Calculated properties

At the HSE06 level, SrZrO3 in Pnma, no. 62 shows a static permittivity of 36. Experimentally, it has a static permittivity of 30 (ceramic, at 7 GHz).

According to HSE06, MgCdSe2 in Pna2_1, no. 33 has a calculated band gap of 2.6 eV.

At the r2SCAN+rVV10 level, the (0001) Y2Te2Se surface in P-3m1, no. 164 shows a surface energy of 0.1 J/m2.

At the r²SCAN level, the (11-20) Hf6NiAl2 surface in P-62m, no. 189 (without spin polarization) shows a surface energy of 2.0 J/m2.

At the r2SCAN+U+rVV10 level, ScCrBr6 in P-31c, no. 163 shows a share of the heat-carrying phonons' scattering that is by four-phonon collisions at 300 K by the Boltzmann equation in r2SCAN+U of 9.0 % and a free path beyond which half of the heat is carried at 300 K by the Boltzmann equation in r2SCAN+U of 24.4 nm.

According to r²SCAN, HfB12 in Fm-3m, no. 225 has a bulk modulus of 242 GPa.

According to r²SCAN, NbPtSi in Pnma, no. 62 has an energy of formation of -0.9 eV/atom.

According to r2SCAN+rVV10, spinel CdCr2Se4 has a net moment of 0.9 μB/atom. Experimentally, it has a saturation moment per atom of 0.8443 μB (single crystal, 4.5 K, dc saturation magnetization at 60 kOe).

According to r2SCAN+rVV10, quasi-harmonic to first order, Ba2Zn2Sb3 in C2/m has a mean linear thermal expansion from 300 to 1000 K by r2SCAN of 15.2 10⁻⁶/K, a thermal pressure coefficient at 300 K by r2SCAN of 1.83 MPa/K, a mean Grüneisen parameter at 300 K by r2SCAN of 1.41 and a mean linear thermal expansion at 300 K by r2SCAN with dispersion forces of 14.97 10⁻⁶/K.

According to HSE06, BaSnF6 in R-3, no. 148 has a calculated band gap of 7.9 eV.

According to r²SCAN, CaVO2 in R-3m, no. 166 (remark: without LO-TO splitting) has a top optical phonon of 484 cm-1.

At the r²SCAN level, MgCdSn2P4 in I-4 shows a volume of 25 Å³/atom.